SCAN gives the (100) surface plane of MgK2GeSe4 in I-42m (11.9 Å film) (remark: doubtful: it includes the strain energy of another functional's geometry) a surface energy of 0.27 J/m².
r²SCAN+D3(BJ)-ATM predicts that Sc4Mg5Ca in P4/mmm has a density of states within about 0.4 eV of the Fermi level of 0.947 states/eV per atom.
DFT-PBEsol gives a Nb_V center (site 2 of 8) in CoIrV2Ge2 in Pm (1 in 16) a substitution energy of -0.18 eV.
DFT-PBEsol gives a Cd_Bi center in zircon-type bismuth vanadate (1 in 6) a substitution energy of 2.56 eV.
DFT-r2SCAN gives a neutral V_Zn center (site 2 of 3) in Al3Zn4CuLa2 in P-4m2 (30-atom cell) a density of states within about 0.4 eV of the Fermi level of 0.508 states/eV per atom.
DFT (LDA) predicts that Y5CS5 in C2/m has a density of states within about 0.4 eV of the Fermi level of 0.206 states/eV per atom.
DFT-HSE06 predicts that the (100) surface of RaBiO2I in Cmcm (6.2 Å film) has a calculated band gap of 3.56 eV.
r²SCAN+D4 gives AgK4Cl5 in I4 (remark: doubtful) a hole mass (harmonic mean over directions) of 2.231 m_e.
HSEsol predicts that the (100) surface plane of AuPtMg2Ba in I4mm (8.7 Å film) (remark: doubtful: it includes the strain energy of another functional's geometry) has a surface energy of 0.87 J/m².
DFT (LDA) predicts that In3Cu2Ag7 in Pm has a density of states within about 0.4 eV of the Fermi level of 0.293 states/eV per atom.
TPSS gives Al4Ir3 in R-3m a density of states within about 0.4 eV of the Fermi level of 0.394 states/eV per atom.
DFT-PBEsol gives AlBi2ScO6 in P21/c a hole mass (harmonic mean over directions) of 1.180 m_e, a shear modulus (Hill average) of 78.55 GPa, a Young's modulus (Hill average) of 205.3 GPa, a Poisson's ratio (Hill average) of 0.307 and a longitudinal speed of sound in a polycrystal of 5.859 km/s.
DFT-r2SCAN gives the (110) surface plane of GaCuPdHf in F-43m (6.6 Å film) a surface energy of 1.68 J/m².
DFT-HSE06 predicts that a Nb_W center in D019 Ir3W (1 in 6) has a density of states within about 0.4 eV of the Fermi level of 0.407 states/eV per atom.
DFT-HSE06 gives the (110) surface of MgPdAu6 in Fmmm (11.7 Å film) a work function of 4.84 eV.
DFT-PBEsol predicts that UCoSn in P-62m has a net magnetic moment of 0.63 μB per atom. When it is measured, the saturation moment per atom is 0.4033 μB.
DFT-PBEsol gives a Cd_Al center (site 6 of 10) in Al5Ag in P3m1 (1 in 40) a density of states within about 0.4 eV of the Fermi level of 0.370 states/eV per atom.
DFT-HSE06 gives the (10-10) surface of BaPdO3 in P63mc (9.8 Å film) an ionization potential of 4.91 eV.
OFR2 predicts that a Na_Cu center in anti-ReO3 copper nitride (1 in 24) has a calculated gap between filled and empty levels of 0.139 eV.
DFT-PBEsol gives Al2Y3S6 in C2/m a formation energy of -1.54 eV per atom.
DFT-PBEsol predicts that the (11-20) surface plane of MoTi3C3N in R3m (4.5 Å film) has a density of states within about 0.2 eV of the Fermi level of 0.463 states/eV per atom.
DFT-HSE06 gives the (110) surface plane of CuHfSc2 in P4/mmm (6.7 Å film) a density of states within about 0.2 eV of the Fermi level of 0.925 states/eV per atom.
optB86b-vdW predicts that SnIrSe in P21/c has a mean electron effective mass of 2.33 electron masses.
LDA+U predicts that Cl substituting for F (6-fold site) in Ce2SeF4 in R-3m (25% Cl) has a net spin moment of the cell of 2 μB and a largest spin moment on one atom of 0.988 μB.
DFT-PBEsol predicts that Ca substituting for Nb in Nb3Al2C in P4132 (1 in 12) has a substitution energy of 2.55 eV.
DFT-HSE06 gives a neutral Ti-on-Na antisite in Na2Ti6O13 in C2/m (42-atom cell) a calculated widest gap near the Fermi level of 2.908 eV, a calculated gap between filled and empty levels of 0.421 eV, a net spin moment of the cell of 3 μB and a largest spin moment on one atom of 1.355 μB. When undoped Na2Ti6O13 (C2/m) is measured, the band gap is 3.5 eV (powder).
rVV10 gives a Ti_V center in V2NiSe6 in C2/m (1 in 6) a substitution energy of -0.94 eV.
PET-OMat-S (machine-learned potential) predicts that CaRu2C2 in I4/mmm has a bulk modulus of 107 GPa.
MS0 gives a neutral Ga vacancy (4-fold site) in BaPtGa3 in I4mm (25-atom cell, from the pure elements) (remark: doubtful: it includes the strain energy of another functional's geometry) a formation energy of 1.51 eV.
DFT-r2SCAN gives Al5W2 in P4/mbm a volume of 16.2 Å³ per atom.
PET-OMAD-S (machine-learned potential) predicts that an In_Zn center in Zn2PtTi5 in C2/m (1 in 8) has a substitution energy of 0.10 eV.
DFT-HSE06 predicts that In4Cr2SeS7 in Cm has a density of states within about 0.4 eV of the Fermi level of 0.202 states/eV per atom, a spin polarisation near the Fermi level of 9.06 % and a largest spin moment on one atom of 3.230 μB.